According to PET-MAD-S 1.6+D3(BJ) (machine-learned potential), tetragonal ordered Rb<sub>2</sub>S<sub>0.5</sub>Se<sub>0.5</sub> (space group P4/mmm, tetragonal) (-1% (001) biaxial strain) has a lowest zone-centre optic mode frequency (negative when imaginary) of 54.95 cm-1.
At the r²SCAN level, cubic Mo<sub>3</sub>Ni (space group Pm-3n, cubic) (in the Ta<sub>3</sub>Ni lattice) shows an average nearest-neighbor distance ⟨d<sub>NN</sub>⟩ of 2.607 angstrom and a ⟨d<sub>NN</sub>⟩ (Mo site, 14-fold coordination) of 2.943 angstrom.
According to r²SCAN, orthorhombic AgCu<sub>2</sub>In (space group Ama2, orthorhombic) has an intrinsic resistivity at 300 K of 6.9 uOhm cm.
According to r²SCAN, Cd5Sn3Se8 (space group R-3m) (-3% biaxial strain in the (0001) plane) has a density of states within about 0.4 eV of the Fermi energy of 0.136 states/eV per atom, a strain energy per atom of 13.86 meV atom⁻¹ and a mean in-plane normal stress in the tension-positive convention of -3.103 GPa.
At the GGA-PBEsol level, orthorhombic Au<sub>4</sub>SnIn (space group Cmmm, orthorhombic) shows a polycrystalline longitudinal elastic wave velocity v<sub>l</sub> of 3.069 km s⁻¹, a speed of sound (shear waves, polycrystal) of 1.163 km s⁻¹ and an elastic Debye temperature θ<sub>D</sub> of 147.0 K.
At the SevenNet-l3i5 (machine-learned potential) level, cubic yttrium sesquioxide (space group Ia-3, cubic) (remark: without LO-TO splitting) shows a maximum zone-center phonon frequency (no LO-TO splitting) of 567 cm-1. Experimentally, it has a highest zone-centre phonon of 592 cm⁻¹ (powder, Raman).
According to GGA-PBEsol, monoclinic LuScTi<sub>2</sub>O<sub>7</sub> (space group C2, monoclinic) has a static dielectric constant κ of 15.3.
According to DFT-LDA, tetragonal ordered AgIn<sub>0.5</sub>Ga<sub>0.5</sub> (space group P4/mmm, tetragonal) has a volume of 17.8 A^3/atom.
At the r²SCAN level, tetragonal Fr<sub>2</sub>KBiH<sub>2</sub>F<sub>4</sub> (space group I4/mmm, tetragonal) shows an electron band mass of 0.75 mₑ.
At the HSE level, tetragonal NiRh<sub>3</sub>Zr<sub>8</sub> (space group P422, tetragonal) shows a volume of 19.4 A^3/atom.
According to GGA-PBEsol, rhombohedral CdAlAsSe (space group R3m, rhombohedral) (-2% (0001) biaxial strain) has a strain energy per atom of 7.458 meV atom⁻¹ and a mean in-plane normal stress in the tension-positive convention of -2.402 GPa.
According to GGA-PBEsol, orthorhombic ordered VGe<sub>0.25</sub>Sn<sub>0.75</sub> (space group Amm2, orthorhombic) has a volume of 19.0 A^3/atom.